Computed values

NbMoN2 in P-6m2 (at 5 GPa) was studied in DFT-PBEsol (remark: without LO-TO splitting), where its highest zone-center phonon equals 598 cm-1.
Within DFT-PBE, BaNbAsO6 in P312 is found to have an elastic constant C13 of 47.31 GPa, an elastic constant C33 of 107.5 GPa, an elastic constant C44 of 30.87 GPa, a Poisson's ratio (Hill average) of 0.321, a longitudinal speed of sound in a polycrystal of 5.415 km/s and a transverse speed of sound in a polycrystal of 2.780 km/s.
Experimentally, CsCu2Cl3 (Cmcm) has an optical gap of 4.33 eV (film, 90 K, optical absorption). CsCu2Cl3 in Cmcm was studied in PBE0, where its calculated band gap equals 4.4 eV.
Sr3Ca3Au2Hg2 in Amm2 (-1% biaxial strain in the (001) plane) was studied in DFT-PBEsol (remark: doubtful), where its density of states within about 0.2 eV of the Fermi level equals 0.564 states/eV per atom.
Within MACE-MPA-0 (machine-learned potential), ordered Cd0.5Zn0.5Te in R3m is found to have a volume of 33 Å³/atom.
Within PBE+D3(BJ), ordered InTe0.25Se0.375S0.375 in Pm (+1.5% biaxial strain in the (001) plane, other dimensions held) is found to have a calculated smallest direct gap of 0.243 eV.
Within SevenNet-0 (machine-learned potential), MnGeN2 in P3m1 (+2% biaxial strain in the (0001) plane, other dimensions held) (remark: not the ground state) is found to have an energy relative to the unstrained cell of 5.219 meV/atom and a mean in-plane stress, positive in tension of 3.423 GPa.
SnSi6C7 in I-4m2 (+2% biaxial strain in the (001) plane) was studied in DFT-PBE, where its lattice constant a equals 3.225 Å, its lattice constant c equals 31.02 Å, its density equals 3.823 g/cm³, its mean distance to the nearest neighbour equals 1.940 Å, its shortest distance from C to its first shell of neighbours equals 1.910 Å and its longest distance from C to its first shell of neighbours equals 2.142 Å.
Within DFT-PBEsol, Hf2TiVO8 in Pm (+2.25% biaxial strain in the (010) plane) is found to have a longest distance from Hf to its first shell of neighbours of 2.193 Å and a strain normal to the (010) plane of -1.747 %.
Al3P2As in I-4m2 was studied in GW (G₀W₀@PBEsol), where its calculated band gap equals 2.2 eV.
In experiments on AlSb (F-43m), the smallest direct gap is 2.22 eV (300 K, optical). AlSb in F-43m was studied in rev-vdW-DF2, where its calculated smallest direct gap equals 1.305 eV.
LuNbO4 in P2_1 was studied in PW91 (remark: doubtful), where its hole mass (harmonic mean over directions) equals 2.142 m_e.
Experimentally, BaBiO3 (C2/m) has a volume of 16.51 Å³/atom (diffraction). monoclinic BaBiO3 in C2/m was studied in DFT-PBEsol, where its volume equals 16 Å³/atom.
BaNiOSe in Cmcm (-1% uniaxial strain along [100]) was studied in DFT-PBE, where its density of states within about 0.2 eV of the Fermi level equals 0.729 states/eV per atom, its energy relative to the unstrained cell equals 0.624 meV/atom and its uniaxial stress, positive in tension equals -0.704 GPa.
Within revPBE, ScSnSe2I in I-4m2 (+3% uniaxial strain along [001], other dimensions held) is found to have an energy relative to the unstrained cell of 5.953 meV/atom and a uniaxial stress, positive in tension of 1.770 GPa.
SrCdRuO4 in I4mm was studied in DFT-PBE (remark: doubtful), where its magnetic moment equals 0.0 μB/atom.
NbVO5 in Cm (+4.5% shear strain between [010] and [100]) was studied in PBE+U, where its hole mass (harmonic mean over directions) equals 2.078 m_e, its energy relative to the unstrained cell equals 2.035 meV/atom and its shear stress equals 1.060 GPa.
Pt4Pd2Si3 in Amm2 (+3.38% shear strain between [010] and [100]) was studied in rev-vdW-DF2, where its density of states within about 0.2 eV of the Fermi level equals 0.231 states/eV per atom.
Al2AsBi in R3m (on the lattice of Al2AsSb) was studied in PBEsol0, where its calculated smallest direct gap equals 0.951 eV.
Within SCAN, an ultrathin sheet of TiSSe (on the lattice of MoSSe) (remark: doubtful) is found to have an ionization potential of 6.1 eV.
Within SevenNet-l3i5 (machine-learned potential), TiNbCN in R3m is found to have a formation energy of -1.1 eV/atom.
Within DFT-r2SCAN, HfMo2N3 in C2/m (C2/m order with 33% unlike pairs) is found to have a density of states within about 0.4 eV of the Fermi level of 0.326 states/eV per atom.
Experimentally, NiO (R-3m) has a band gap of 4.0 eV (powder, O K-edge x-ray emission and absorption). Within DFT-PBE, NiO in R-3m is found to have a calculated band gap of 0.9 eV.
HfSnSi2O8 in P3 (at 4 GPa) was studied in HSE06@PBE, where its calculated band gap equals 5.4 eV.